Volume, by material and method

BaTb2Te4 (Pnma): calculated: r2SCAN+rVV10 35.44 Å³/atom; DFT (r2SCAN) 36.12 Å³/atom | lab: 35.22 Å³/atom (diffraction)
Bi5Al3Cl12 (R-3c): calculated: r2SCAN+rVV10 29.71 Å³/atom | lab: 30.56 Å³/atom (diffraction)
PbTaSe2 (P-6m2): calculated: DFT (r2SCAN) 24.51 Å³/atom; DFT (LDA) 23.17 Å³/atom; hybrid DFT (HSE06) 24.25 Å³/atom | lab: 23.96 Å³/atom (diffraction)
Rb2Na4Co2O5 (P42/mnm): calculated: r2SCAN+rVV10 15.71 Å³/atom; r2SCAN+U 16.16 Å³/atom | lab: 16.47 Å³/atom (diffraction)
ThBe13 (Fm-3c): calculated: DFT (r2SCAN) 9.91 Å³/atom | lab: 10.03 Å³/atom (diffraction)
Pb6LaO7Br (Cmcm): calculated: r2SCAN+rVV10 20.83 Å³/atom | lab: 21.02 Å³/atom (293 K, diffraction)
NaAu(IO3)4 (P1): calculated: DFT (PBE) 17.12 Å³/atom; DFT (r2SCAN) 15.7 Å³/atom | lab: 15.52 Å³/atom (293 K, diffraction)
TiAsTe (Immm): calculated: DFT (PBEsol) 19.52 Å³/atom; r2SCAN+D4 20.05 Å³/atom; DFT (r2SCAN) 20.29 Å³/atom | lab: 20.00 Å³/atom (153 K, diffraction)
C12H12CuN10O6 (P-1): calculated: r2SCAN+rVV10 9.78 Å³/atom | lab: 10.34 Å³/atom (173 K, diffraction)
EuCrO4 (I41/amd): calculated: MACE-MPA-0 (machine-learned potential) 14.96 Å³/atom; DFT (PBEsol) 13.97 Å³/atom; DFT (r2SCAN) 14.26 Å³/atom | lab: 13.76 Å³/atom (diffraction)
BaGd2NiO5 (Immm): calculated: DFT (r2SCAN) 14.05 Å³/atom; hybrid DFT (HSE06) 14.04 Å³/atom; DFT (PBEsol) 13.6 Å³/atom | lab: 14.07 Å³/atom (diffraction)
C14H12N2O4 (P-1): calculated: r2SCAN+D4 9.256 Å³/atom; r2SCAN+rVV10 9.027 Å³/atom; PET-OMAD-S+D3(BJ) (machine-learned potential) 8.954 Å³/atom | lab: 9.58 Å³/atom (150 K, diffraction)